compound, case, observed, functional, electron-phonon interaction constant lambda, electronic mean free path ℓ at 300 K [nm]
Al, -, "electron–phonon coupling constant = 0.38 (by McMillan's formula, inverted McMillan formula from Tc and the Debye temperature)", DFT-PBEsol, 0.410, 22.91
Ag, under +1.5% shear between [001] and [110], "unstrained Ag (Fm-3m): electron–phonon coupling constant = 0.1 (empirical, from tunnelling, Tc and specific heat)", DFT (r2SCAN), 0.140, 49.36